Ca5Mg3Si4 (P-43m)
functional: DFT-PBEsol
cell volume per atom: 26.2 Å3/atom

2H-Si
functional: PET-OMAD-S (machine-learned potential)
cell volume per atom: 20.0 Å3/atom
observed: Si (Fd-3m): volume 20.02 Å³/atom (298 K, diffraction)

ordered BeGeP₀.₅As₁.₅ (C2, no. 5)
functional: DFT-r2SCAN
cell volume per atom: 19.2 Å3/atom

BaCuSn₃ intermetallic (I4mm, no. 107), under biaxial strain of +1% in the (100) plane
functional: optB88-vdW
cell volume per atom: 28.1 Å3/atom

bismuth molybdenum nitride BiMoN₃ (Cmcm, no. 63), under biaxial strain of -3% in the (001) plane
functional: PET-OMat-S (machine-learned potential)
cell volume per atom: 14.1 Å3/atom

ordered Cd₀.₅Hg₀.₅Se (P3m1, no. 156), superlattice period 3 + 3
functional: DFT-PBEsol
cell volume per atom: 28.5 Å3/atom

platinum silver silicide Pt₅AgSi (P4/mmm, no. 123)
functional: optB88-vdW
cell volume per atom: 16.1 Å3/atom

yttrium copper tin sulfide Y₃CuSnS₇ (P6₃, no. 173), under biaxial strain of +2% in the (0001) plane
functional: PET-MAD-S 1.6+D3(BJ) (machine-learned potential)
cell volume per atom: 21.2 Å3/atom

lanthanum lutetium lithium oxide La₃LuLi₄O₄ (I4mm, no. 107)
functional: SevenNet-l3i5 (machine-learned potential)
remark: doubtful: it relaxed to a cell whose proportions differ from the given one's by over 8%
cell volume per atom: 25.9 Å3/atom

W₂S₃O₃ (C2/m, no. 12)
functional: DFT-HSE06
remark: doubtful: it relaxed to a cell whose proportions differ from the given one's by over 8%
cell volume per atom: 23.2 Å3/atom

tungsten aluminum sulfide WAlS₄ (Cmmm, no. 65)
functional: AM05
cell volume per atom: 18.8 Å3/atom

Mg6TiO8 (Fm-3m)
functional: SevenNet-0 (machine-learned potential)
cell volume per atom: 10.4 Å3/atom

Y2AgPt5P2 (I4mm)
functional: DFT-r2SCAN
cell volume per atom: 17.6 Å3/atom

Ru₇Ir intermetallic (P6̄m2, no. 187)
functional: DFT-PBEsol
cell volume per atom: 13.4 Å3/atom

AuCu2In (I-4m2)
functional: DFT-HSE06
cell volume per atom: 15.7 Å3/atom

zinc molybdenum nitride ZnMoN₂ (P6₃mc, no. 186), under biaxial strain of +2% in the (101̄0) plane
functional: DFT-HSE06
cell volume per atom: 10.7 Å3/atom

In2Ga2NAs3 (Cm)
functional: DFT-HSE06
cell volume per atom: 21.9 Å3/atom

YPd2In (Fm-3m)
functional: DFT-r2SCAN
cell volume per atom: 19.2 Å3/atom

Zr₄Al intermetallic (I4/m, no. 87)
functional: r2SCAN-L
cell volume per atom: 21.6 Å3/atom

PtLi₂In intermetallic (P4/mmm, no. 123)
functional: DFT (LDA)
cell volume per atom: 14.9 Å3/atom

MgTlO6I (P312), at 12 GPa
functional: MACE-MPA-0 (machine-learned potential)
cell volume per atom: 11.7 Å3/atom

ordered Cd₀.₂Hg₀.₈Se₀.₆Te₀.₄ (Cm, no. 8)
functional: B3LYP
cell volume per atom: 33.7 Å3/atom

hexagonal close-packed Zr
functional: SCAN+rVV10
cell volume per atom: 23.2 Å3/atom
observed: volume 23.28 Å³/atom (diffraction)

ZrSi2Ge3 (P3m1)
functional: PET-OMAD-S (machine-learned potential)
cell volume per atom: 23.1 Å3/atom